Cu4I3Cl (space group P-43m) by DFT-PBEsol => hole mass (harmonic mean over directions) 0.428 m_e, shear modulus (Hill average) 15.47 GPa, Young's modulus (Hill average) 42.12 GPa, highest zone-centre vibration of the computed cell 194.7 cm⁻¹, energy of mixing from CuI and CuCl in the F-43m structure 21.50 meV/atom, Poisson's ratio (Hill average) 0.361
MgZnO2 (space group I41/amd) by DFT (LDA) (remark: doubtful: it includes the strain energy of another functional's geometry) => formation energy -2.32 eV per atom
Cu₂YLaO₄ (space group P2/m) by hybrid DFT (HSE06) (remark: doubtful: it includes the strain energy of another functional's geometry) => energy of mixing from LaCuO2 and YCuO2 in the R-3m structure 16.94 meV/atom
RuMoNb₂ (space group P4/mmm) by DFT (LDA) => formation energy -0.22 eV per atom
ordered Sc₀.₅In₀.₅N (space group P3m1), (0001) biaxial strain, ε = +3.6% by MACE-MPA-0 (machine-learned potential) => energy relative to the unstrained cell 21.83 meV/atom, mean in-plane stress, positive in tension -6.398 GPa
Be₂CaP₂ (space group P3̄m1), at the lattice parameters of CaBe₂As₂ by GW (G₀W₀@PBE) => calculated band gap 1.73 eV
hexagonal diamond Si (space group P63/mmc), +1.5% shear strain between [1-100] and [11-20] by LAK => lowest optical phonon at the zone centre (negative if imaginary) 100.4 cm⁻¹
Cu by DFT-PBEsol => volume 11.3 Å³ per atom [lab value: volume = 11.83 Å³/atom (diffraction)]
B1 SrTe, uniaxial strain ε = -3% along [001] by PET-MAD-S 1.6+D3(BJ) (machine-learned potential) => volume 35.9 Å³ per atom
NaNO2 (space group Imm2) by DFT-PBEsol => elastic Debye temperature 327.6 K [lab value: Debye temperature = 302 K (single crystal, calorimetric, specific heat below about 4 K)]
rock-salt AgBr by DFT-PBEsol => lattice constant a 5.673 Å, density 6.831 g/cm³, mean distance to the nearest neighbour 2.836 Å, shortest distance from Br to its first shell of neighbours 2.836 Å, longest distance from Br to its first shell of neighbours 2.836 Å [lab value: a = 5.78 Å (cubic), density = 6.47 g/cm³ (face centered cubic)]
ordered Ti₀.₇₅Zr₀.₂₅N (space group P6̄m2) by optB88-vdW => formation energy -1.82 eV per atom